Computed values

In2SeS (P21/m) by HSE06@PBE => calculated Eg (direct) 1.829 eV
WO₂ (tungsten(IV) oxide) (P4₂/mnm, #136), cell parameters taken from CrO₂ by PBE => average nearest-neighbor distance ⟨dNN⟩ 1.859 Å, W-site bond length averaged over the 6 nearest neighbours 1.918 Å
W₃MoS₆Se₂ (P3m1, #156) by GFN1-xTB (tight binding) => cell volume per atom 17.5 A^3/atom
SiGe (R3m) by SevenNet-0 (machine-learned potential) => cell volume per atom 22.0 A^3/atom
NbTi₃Si₄ (Pmmm, #47) by PET-OMAD-S (machine-learned potential) => lowest zone-center optical phonon frequency (negative if imaginary) -34.64 cm-1
CaRh2O4 (Fd-3m) by PET-OMat-S+D3(BJ) (machine-learned potential) => cell volume per atom 12.6 A^3/atom [measured: CaRh2O4 (Pnma): volume 10.48 Å³/atom (diffraction)]
MgZnO₂ (P3m1, #156), ordered P3m1 structure with 50% unlike-atom pairs by HSE06 (remark: doubtful: it includes the strain energy of another functional's geometry) => relative energy taking the P3m1 atomic ordering with 33% unlike-species pairs as zero -2.687 meV/atom
AlSb (aluminium antimonide) (R3̄m, #166), 2 GPa by r2SCAN (remark: without LO-TO splitting) => highest-frequency Γ mode without LO–TO splitting 190 cm-1 [measured: AlSb (F-43m) at ambient pressure: highest zone-centre phonon 319 cm⁻¹ (infrared reststrahlen reflectivity)]
SnSiSe₂F₂ (Pmn2₁, #31) by HSE06@PBE => calculated Eg (direct) 2.151 eV
cubic SrTiO3 (Pm-3m), +1.5% biaxial strain in the (111) plane, other dimensions held by PBEsol => average nearest-neighbor distance ⟨dNN⟩ 2.128 Å, smallest first-neighbour distance of strontium 2.769 Å, distance from Sr to its farthest first-shell neighbor 2.796 Å
Cd₂SeTe (P6̄m2, #187) by WC => DOS within ~0.2 eV of EF 0.164 states/eV per atom, mean carrier speed at the Fermi energy 4.151 10⁵ m/s
Ta₃W₂C₅ (Immm, #71), +1% (001) biaxial strain by MACE-MPA-0 (machine-learned potential) => cell volume per atom 11.0 A^3/atom
Na₂Ba₆BiSbO₁₂ (R3̄, #148) by SevenNet-l3i5 (machine-learned potential) => Voigt–Reuss–Hill shear modulus 38.44 GPa, modulus of elasticity (Hill average) 98.94 GPa, C11 135.6 GPa, C12 62.61 GPa, C13 40.99 GPa, C33 137.9 GPa
Rb4Au7Sn2 (R-3m), +1.5% uniaxial strain along [0001], other dimensions held by PET-OMat-S (machine-learned potential) => strain energy Es 1.237 meV/atom, uniaxial stress (+ tensile, − compressive) 0.816 GPa
CdS (P63mc) by MACE-MPA-0 (machine-learned potential) => cell volume per atom 26.3 A^3/atom [measured: CdS (F-43m): volume 24.81 Å³/atom (diffraction)]
Ba2HgB2O6 (R-3m) by MACE-MPA-0 (machine-learned potential) => lowest zone-center optical phonon frequency (negative if imaginary) 55.15 cm-1
Pt₂Ru₂GeSi₃ (Pm, #6), +1.5% (001) biaxial strain by PET-OMAD-S (machine-learned potential) => strain energy Es 6.412 meV/atom, mean in-plane stress σ∥ (positive = tensile) 4.614 GPa
Sc₄AlGaN₆ (C2/m, #12) by PBE => calculated Eg 0.72 eV
TiMo₂ (Fmmm, #69), -2% strain applied along the [010] axis by PET-OMAD-S (machine-learned potential) => cell volume per atom 15.3 A^3/atom
PbZrO₂Se (P4/mmm, #123), 7.5 GPa by GLLB-SC => average electron effective mass 0.15 m_e
ScAlN₂ (P3̄m1, #164), +1.5% (0001) biaxial strain by PBEsol => strain energy Es 7.287 meV/atom, mean in-plane stress σ∥ (positive = tensile) 7.993 GPa
Hg₄Zn₄S₇Se (P3m1, #156), -4.5% strain along [0001], no Poisson relaxation by HSE06 => calculated Eg (direct) 1.244 eV
SnGeSTe (R3m, #160) by PBEsol => enthalpy of formation -0.26 eV/atom
NiCuSn₂ (Pmma, #51) by RPBE => cell volume per atom 18.9 A^3/atom
MgCd₂SSe₂ (P3̄m1, #164) by PBEsol => calculated Eg (direct) 0.848 eV
TiAl₃O₆ (R3, #146) by vdW-DF-cx => DOS within ~0.2 eV of EF 0.467 states/eV per atom, spin polarization ratio near the Fermi energy 100 %, largest atomic spin magnetic moment 0.853 μB
PbRuO₂Se (P4/mmm, #123), 15 GPa by PET-OMat-S (machine-learned potential) => cell volume per atom 14.9 A^3/atom
NaCl-type indium(II) telluride by PBEsol => DOS within ~0.2 eV of EF 0.489 states/eV per atom, mean carrier speed at the Fermi energy 9.486 10⁵ m/s, polarization-averaged intraband plasma energy 6.562 eV, product of resistivity and electron mean free path, averaged over directions 12.12 10⁻¹⁶ Ω m²
Au₂Cu₂InSn (I4mm, #107) by r2SCAN => DOS within ~0.2 eV of EF 0.289 states/eV per atom
AlGaAs2 (P4/mmm) by PBEsol => D_calc 5.571 g cm⁻³, average nearest-neighbor distance ⟨dNN⟩ 2.634 Å, unit-cell parameter a 3.725 Å, cell length c 5.296 Å, As-site bond length averaged over the 6 nearest neighbours 2.639 Å
Fe₃NiB₄ (Pm, #6), +2.4% (010) biaxial strain by PET-OMat-S (machine-learned potential) => strain energy Es 11.03 meV/atom, mean in-plane stress σ∥ (positive = tensile) 8.944 GPa
WSeTe (P3̄m1, #164), +1% (0001) biaxial strain by SevenNet-0+D3(BJ) (machine-learned potential) => strain energy Es 2.232 meV/atom, mean in-plane stress σ∥ (positive = tensile) 1.581 GPa